Computed values

## CoNiSi2 (P4/mmm), (100) plane strained biaxially by -3.6%
SCAN results
mean atomic volume: 10.3 Å³/atom

## RbKDy2S4 (C2/m)
PET-OMat-S (machine-learned potential) results
mean atomic volume: 27.0 Å³/atom

## HfZr4Ti3Si8 (Pm)
PBE results
min. Ti–1NN distance: 2.597 Å
d_max from Ti to its first coordination shell: 2.829 Å

## In2GaAlSe6 (P-6m2)
PBEsol results
mean atomic volume: 24.3 Å³/atom

## ordered Sn1.5Si0.5Pb (Cm)
r2SCAN results
mean atomic volume: 34.4 Å³/atom

## PtCuSn2 (Pnnm)
PET-OMAD-S (machine-learned potential) results
mean atomic volume: 19.2 Å³/atom

## MgS (P6_3mc)
r2SCAN results
effective mass of electrons: 0.28 m₀

## CaCu5-type SrCu5 (P6/mmm), (0001) plane strained biaxially by -3%
PBEsol results
mean atomic volume: 14.9 Å³/atom
measured: unstrained SrCu5 (P6/mmm): volume = 16.21 Å³/atom (diffraction)